Computed values

ordered NbVW<sub>0.5</sub>Mo<sub>0.5</sub> [C2/m], on the lattice of Zr2V2WMo; LDA; density of states within about 0.2 eV of the Fermi level 0.532 states/eV per atom
O6 Pb1 Sr1 Ti2 [P4/mmm], on the lattice of SrCaTi2O6; SevenNet-0 (machine-learned potential); bulk modulus 194 GPa
platinum diphosphide [C2/c]; PET-OMat-S (machine-learned potential); shear modulus (Hill average) 66.40 GPa; Young's modulus (Hill average) 169.4 GPa; Poisson's ratio (Hill average) 0.276; longitudinal speed of sound in a polycrystal 5.082 km/s; transverse speed of sound in a polycrystal 2.829 km/s; elastic Debye temperature 363.7 K
Sn [Ia-3]; revPBE; density of states within about 0.2 eV of the Fermi level 0.289 states/eV per atom
ordered NbSe<sub>1.5</sub>S<sub>0.5</sub>, sheet, +1.5% biaxial strain in its plane; r²SCAN; work function 5.81 eV
Ni1 Si4 Ti1 [R-3m]; LDA; formation energy -0.42 eV per atom
Cl2 Ni1 O2 Sn1, sheet; HSEsol (remark: doubtful); ionization energy 5.77 eV
Al2AsSb [P-4m2]; PBEsol0; calculated band gap 2.00 eV
Ca2Sc2CAs2 [P-6m2], on the lattice of Sr2Sc2CAs2; r²SCAN (remark: doubtful); density of states within about 0.2 eV of the Fermi level 0.107 states/eV per atom
monoclinic niobium(IV) telluride, +1.6% biaxial strain in the (001) plane; r²SCAN+D3(BJ); density of states within about 0.2 eV of the Fermi level 0.402 states/eV per atom; energy relative to the unstrained cell 3.545 meV/atom; mean in-plane stress, positive in tension 1.389 GPa
Fe1 Li2 P2 Te6 [P312]; PET-OMat-S (machine-learned potential) (remark: without LO-TO splitting); highest zone-center phonon 399 cm⁻¹
MgZn5O6 [P3m1], +2% biaxial strain in the (0001) plane; PBE; electron effective mass 0.20 electron masses
C6 Nb2 Si3 Ta1 [P3m1]; PBEsol; density 5.977 g/cm³; mean distance to the nearest neighbour 1.958 Å; lattice constant a 3.207 Å; lattice constant c 16.32 Å; mean distance from the Nb site to its 4 nearest neighbours 2.056 Å
Co1 Cu1 Si4 [R-3m]; PET-MAD-S 1.6 (machine-learned potential); volume 13.5 Å³ per atom
In2SbAs [I-42d]; PET-MAD-S 1.6 (machine-learned potential); volume 31.5 Å³ per atom
Se2 Sn1 Ta1 Te2 [Cm]; r²SCAN+D3(BJ); formation energy -0.40 eV per atom
Pt3IrGe2Si2 [Pm], +3% biaxial strain in the (010) plane; PBEsol; longest distance from Ir to its first shell of neighbours 3.084 Å; strain normal to the (010) plane -3.696 %
ordered Mg<sub>0.75</sub>Cd<sub>0.25</sub>O [C2/m]; PBEsol; formation energy -2.33 eV per atom
LiZn [R-3m]; PBE; volume 14.5 Å³ per atom; vs experimental value: LiZn (Fd-3m): volume = 15.14 Å³/atom (diffraction)
beta′-MgAg; PET-MAD-S 1.6 (machine-learned potential); shear modulus (Hill average) 28.71 GPa; Young's modulus (Hill average) 75.10 GPa; elastic constant C11 80.16 GPa; elastic constant C12 57.73 GPa; elastic constant C44 52.78 GPa; Poisson's ratio (Hill average) 0.308; vs experimental value: C11 = 84 GPa (B2, single crystal, 298 K), C12 = 56.4 GPa (at 300 K, by ultrasonic pulse-echo, on a single crystal), C44 = 47.55 GPa (beta', single crystal, 300 K)
Ga12 Ni1 Pr2 [P4/nbm]; PBE; formation energy -0.40 eV per atom
AlInPAs [R3m], +1.6% biaxial strain in the (11-20) plane; LDA (remark: doubtful: it includes the strain energy of another functional's geometry); energy relative to the unstrained cell 18.84 meV/atom
ordered Si<sub>0.25</sub>Ge<sub>0.75</sub> [P3m1]; PBE (remark: doubtful: it includes the strain energy of another functional's geometry); formation energy 0.05 eV per atom
Na6AsBi [P-6m2]; PBE; lattice constant a 5.292 Å; lattice constant c 9.404 Å; density 3.072 g/cm³; mean distance to the nearest neighbour 3.032 Å